Computed values

rSCAN gives cubic MgScAu2 (Fm-3m, cubic) a volume of 18.4 Å³/atom.

DFT-PBEsol predicts that trigonal MgBeZn2Se4 (P3m1, trigonal) has a lowest optical phonon at the zone centre (negative if imaginary) of 40.85 cm⁻¹, a mean electronic relative permittivity of 6.301, a long-wavelength refractive index (mean over directions) of 2.510 and a birefringence (extraordinary less ordinary index) of 0.012.

HLE17 predicts that rhombohedral Ba2LaRuO6 (R-3, rhombohedral) ((0001)-plane biaxial strain: +1.5%, cell clamped out of plane) (remark: not the ground state) has a largest spin moment on one atom of 2.135 μB. Experiment gives unstrained Ba2LaRuO6 (P-1) an ordered moment of 1.96 μB (powder, for Ru, neutron diffraction).

DFT (r2SCAN) gives MgCN2 (R-3m) (at 12 GPa) a hole mass (harmonic mean over directions) of 1.070 m_e.

PBE0 predicts that monoclinic BeCdSe2 (Cm, monoclinic) (-2.25% (010) biaxial strain) has a calculated band gap of 3.40 eV.

rVV10 gives Zr3S4Te2 (P-3m1) (remark: without LO-TO splitting) a highest zone-center phonon frequency of 305 cm-1.

DFT-PBEsol predicts that orthorhombic FrAg4Br5 (Immm, orthorhombic) has a mean electron effective mass of 0.22 m_e.

PET-MAD-S 1.6 (machine-learned potential) gives In2Ga3P3Bi2 (R3m) (remark: without LO-TO splitting) a highest zone-center phonon frequency of 363 cm-1.

hybrid DFT (HSE06) predicts that Mg7CdO8 (R-3m) has a calculated band gap of 4.10 eV.

DFT (LDA) gives monoclinic ZrRh5 (P2/m, monoclinic) a calculated band gap of 0.00 eV.

DFT-PBEsol gives triclinic Zn4Si3GeN8 (P1, triclinic) (under 1.5 GPa pressure) a volume of 10.4 Å³/atom.

hybrid DFT (HSE06) predicts that tetragonal CaNiC (P4_2/mmc, tetragonal) has a volume of 15.8 Å³/atom.

BLYP gives tetragonal SrCa3Zn2 (P4mm, tetragonal) a density of states within about 0.2 eV of the Fermi level of 0.739 states/eV per atom, a shear modulus (Hill average) of 15.43 GPa, a Young's modulus (Hill average) of 38.99 GPa, an elastic constant C11 of 49.75 GPa, an elastic constant C12 of 14.93 GPa and an elastic constant C13 of 19.77 GPa.

DFT-PBEsol predicts that Ti2VZn (P4/mmm) has a resistivity times mean free path, ρλ (along c) of 10.45 10⁻¹⁶ Ω m².

DFT (r2SCAN) predicts that tetragonal LaNaOSe (P4/nmm, tetragonal) has a formation energy of -2.55 eV/atom.

DFT (r2SCAN) gives monoclinic Ta2Nb2Pt (Cm, monoclinic) a density of states within about 0.4 eV of the Fermi level of 0.817 states/eV per atom, a highest zone-centre vibration of the computed cell of 220.2 cm⁻¹ and an energy of mixing from Nb4Pt and Ta4Pt in the C2/m structure of 0.751 meV/atom.

DFT (r2SCAN) gives NbPd2 (I4/mmm) a volume of 15.9 Å³/atom.

hybrid DFT (HSE06) gives hexagonal YAgSi (P-6m2, hexagonal) a density of states within about 0.2 eV of the Fermi level of 0.402 states/eV per atom and a mean Fermi velocity of 6.399 10⁵ m/s.

optPBE-vdW gives ZnCdAs4 (P2/m) a density of states within about 0.4 eV of the Fermi level of 0.368 states/eV per atom, a highest zone-centre vibration of the computed cell of 190.4 cm⁻¹ and an energy of mixing from CdAs2 and ZnAs2 in the P-3m1 structure of 10.82 meV/atom.

BEEF-vdW gives monoclinic Nb3Fe (C2/m, monoclinic) (remark: doubtful) a volume of 16.3 Å³/atom.

hybrid DFT (HSE06) gives orthorhombic La6Al3ZnCd2 (Cmmm, orthorhombic) a formation energy of -0.41 eV/atom.

DFT-PBEsol gives cubic WNi3 (Pm-3n, cubic) (remark: doubtful) an electron-phonon coupling constant λ of 0.196 and an electrons' mean free path at 300 K of 17.91 nm.

GW (G0W0 from PBEsol) predicts that orthorhombic tin(IV) oxide (Pnma, orthorhombic) has a calculated smallest direct gap of 2.733 eV. Experimentally, SnO2 (rutile, P42/mnm) has a band gap of 3.8 eV (powder, UV-vis-NIR diffuse reflectance).

DFT (LDA) gives hexagonal germanium carbide (P-6m2, hexagonal) (-1% (0001) biaxial strain) a volume of 11.7 Å³/atom.

PBEsol+SOC gives tetragonal Hf5Co3 (P4/mmm, tetragonal) a net magnetic moment of 0.16 μB/atom.

PET-MAD-S 1.6 (machine-learned potential) gives KZrF5 (Immm) a lowest optical phonon at the zone centre (negative if imaginary) of -33.69 cm⁻¹.

MACE-MPA-0 (machine-learned potential) gives monoclinic La6As2PSb3 (C2/m, monoclinic) (remark: without LO-TO splitting) a highest zone-center phonon frequency of 190 cm-1.

DFT-PBEsol predicts that tetragonal In3Al2P5 (I-4m2, tetragonal) (remark: doubtful) has a mean electronic relative permittivity of 9.855, a mean lattice thermal conductivity at 300 K of 24.10 W/(m K), a lattice thermal conductivity across the c axis at 300 K of 28.75 W/(m K), a mean lattice thermal conductivity at 300 K with a single isotope of each element of 24.16 W/(m K) and a long-wavelength refractive index (mean over directions) of 3.139.

hybrid DFT (HSE06) gives trigonal MgSc2GeO6 (P-3m1, trigonal) a calculated band gap of 0.87 eV.

SevenNet-0 (machine-learned potential) gives Y4PdZn (P4/mmm) a volume of 26.1 Å³/atom.

hybrid DFT (HSE06) gives BaAgZn2 (Fm-3m) (on the lattice of BaMgZn2) a calculated band gap of 0.00 eV.

HSE06+D3(BJ) predicts that monoclinic NbOCl2Br (C2/m, monoclinic) has a volume of 23.3 Å³/atom.